DFT results

- CaGa$_{3}$Al [I4mm, No. 107], (1 0 0) slab, 8.6 Å film: LDA+SOC (remark: doubtful) D(E) averaged from about 0.2 eV below to about 0.2 eV above E$_{F}$ 0.392 states/eV per atom
- MnIn$_{2}$HfO$_{6}$ [R3, No. 146], neutral V$_\text{In}$ (site 2 of 2), 40-atom cell: r2SCAN mean radial shift ⟨Δr⟩ of the defect's first neighbours (negative if inward) 0.202 Å, largest displacement of a host atom 0.337 Å
- CaNbB$_{4}$ [P6/mmm, No. 191], (11$\bar{2}$0) slab, 7.7 Å film: r²SCAN+D3(BJ) D(E) averaged from about 0.2 eV below to about 0.2 eV above E$_{F}$ 0.367 states/eV per atom
- Sc$_{3}$GeTe$_{2}$ [C2/c, No. 15], (0 1 0) slab, 12.0 Å film: PBEsol surface energy 1.4 J/m2
- Si$_{15}$C [Cmm2, No. 35], neutral V$_\text{Si}$ (site 5 of 7), 32-atom cell, Si-rich: PBEsol (remark: doubtful: a label or description may not fit the structure that was computed) formation energy E$_{f}$ 2.7 eV
- LaRu2P2 [I4/mmm], (101) surface, 3.8 Å film: r2SCAN (remark: doubtful: it includes the strain energy of another functional's geometry) surface energy 1.6 J/m2
- hexagonal LiO [P6$_{3}$/mmc, No. 194]: DSH theoretical width of the largest electronic gap close to E$_{F}$ 7.045 eV, theoretical ε(lowest unoccupied) − ε(highest occupied) 7.045 eV; vs experimental value: optical gap 3.0 eV (powder, 295 K, UV/Vis diffuse reflectance)
- Al3B5N5P3 [Cm]: mTASK m$_{h}$* (harmonic average over directions) 0.427 m_e
- BaAu$_{3}$Si [I4mm, No. 107], neutral Ba$_\text{i}$, 25-atom cell: vdW-DF-C09 D(E) averaged from about 0.4 eV below to about 0.4 eV above E$_{F}$ 0.378 states/eV per atom
- Tl$_{3}$In$_{3}$Ga$_{2}$C$_{6}$ [Pm, No. 6]: PET-MAD-S 1.6 (machine-learned potential) E$_{f}$ 1.1 eV/atom
- TaNb$_{3}$W$_{8}$ [Cm, No. 8]: PBEsol incompressibility 276 GPa
- CsNaSb [I4/mmm], (100) surface, 5.5 Å film: r2SCAN electron affinity χ 1.5 eV
- CaHOAt [C2/m, No. 12], (0 1 0) slab, 8.3 Å film: HSE06 surface energy 0.3 J/m2
- YCo$_{2}$Si$_{2}$ [I4/mmm, No. 139], (1 0 0) slab, 5.7 Å film: MS-B86bl E$_{vac}$ − E$_{F}$ 4.0 eV
- CoGa$_{2}$Al$_{6}$ [Immm, No. 71], (0 0 1) slab, 6.2 Å film: PBEsol theoretical bandgap 0.0 eV
- SnHg$_{3}$Se$_{4}$ [I$\bar{4}$2m, No. 121], In$_\text{Sn}$, 1 in 4: LDA substitution energy -0.7 eV
- Cu$_{3}$AgHg$_{2}$Si$_{2}$S$_{8}$ [P1, No. 1]: evGW0@r²SCAN theoretical bandgap 1.2 eV
- YRuP [P$\bar{6}$2m, No. 189], neutral H$_\text{i}$, 27-atom cell, from the pure elements: PBEsol formation energy E$_{f}$ 0.0 eV
- RhIn$_{2}$, thin film exposing the (10$\bar{1}$0) face, about 13 Å thick: PBEsol D(E) averaged from about 0.2 eV below to about 0.2 eV above E$_{F}$ 0.486 states/eV per atom
- Pd2Te2SeS, Br substituting for Se in a sheet, 1 in 4: HSE06+D3(BJ) (remark: doubtful) E$_{vac}$ − E$_{F}$ 6.2 eV
- TiMoSeTe$_{3}$ [C2/m, No. 12], two-dimensional crystal, 2 layers: HSE06 E$_{vac}$ − E$_{F}$ 5.5 eV
- Ca$_{2}$HfO$_{4}$ [Pbam, No. 55]: HSE06 theoretical width of the largest electronic gap close to E$_{F}$ 5.466 eV, theoretical ε(lowest unoccupied) − ε(highest occupied) 5.466 eV
- Cu$_{2}$PdGeSe$_{4}$ [I$\bar{4}$2m, No. 121], Sb$_\text{Se}$, 1 in 16: mBEEF (remark: doubtful: it includes the strain energy of another functional's geometry) substitution energy 0.3 eV
- PtAu3 [Pmmm]: PBEsol D(E) averaged from about 0.4 eV below to about 0.4 eV above E$_{F}$ 0.426 states/eV per atom